Compound & Space group & experimental value & Theory & Result \\
\hline
AlF$_6$MgRb & P4mm & - & HSE06 hybrid DFT & calculated least direct gap 8.66 eV; density 3.27 g/cm³; energy above competing phases 83 meV/atom \\
Li$_3$MnO$_7$Sn$_2$ & C2/c & - & r²SCAN+U & calculated least direct gap 1.83 eV \\
Au$_4$BrK$_5$Se$_8$ & P4/m & - & r2SCAN meta-GGA & calculated least direct gap 1.16 eV \\
vacancy-ordered double perovskite Cs$_2$I$_6$Pt & - & band gap 1.3 eV (powder, experimental gap) & HSE06 hybrid DFT & calculated least direct gap 1.18 eV \\
Cs3PtH & Pm-3m & - & HSE06 hybrid DFT & calculated least direct gap 1.88 eV \\
Mn2TeSe & R-3m & Mn2TeSe (alloy, P63mc): band gap 2.7 eV (film, UV-visible optical transmission) & r2SCAN meta-GGA & calculated least direct gap 1.57 eV \\
GeInTe$_3$ & R$\bar{3}$ & - & HSE06 hybrid DFT & calculated least direct gap 1.28 eV; calculated band gap with spin-orbit coupling 0.95 eV \\
B$_2$CaO$_4$ & I$\bar{4}$ & B2CaO4 (calciborite, Pccn): density 2.88 g/cm³ (directly measured, natural mineral) & HSE06 hybrid DFT & calculated least direct gap 8.70 eV; density 3.16 g/cm³; energy above competing phases 91 meV/atom \\
Cu(OH)F & Pna21 & - & HSE06 hybrid DFT & calculated least direct gap 4.13 eV \\
Ag$_2$BaSe$_4$Si & I$\bar{4}$2m & density 5.631 g/cm³ (tetragonal, calculated from X-ray cell) & HSE06 hybrid DFT & calculated least direct gap 1.97 eV; density 5.46 g/cm³; energy above competing phases -36 meV/atom \\
CaF$_6$Si & Fm$\bar{3}$m & - & HSE06 hybrid DFT & calculated least direct gap 9.72 eV \\
Sc(CN2)Cl & Cmmm & - & HSE06 hybrid DFT & calculated least direct gap 3.69 eV \\
K3NaCr2O8 & P-3m1 & - & DFT (PBE) & calculated least direct gap 2.97 eV \\
NiAs-type MgTe & P6$_3$/mmc & MgTe (F-43m): band gap 3.6 eV; MgTe (phase not stated): band gap 3.49 eV; MgTe (wurtzite, P63mc): density 3.85 g/cm³ & HSEsol & calculated least direct gap 2.83 eV; calculated band gap with spin-orbit coupling 1.23 eV; density 4.93 g/cm³; energy above competing phases 10 meV/atom \\
Al$_3$InTe$_6$ & P1 & - & HSE06 hybrid DFT & calculated least direct gap 1.78 eV \\
orthorhombic AgO$_3$Ta & Cmcm & - & HSE06 hybrid DFT & calculated least direct gap 3.29 eV \\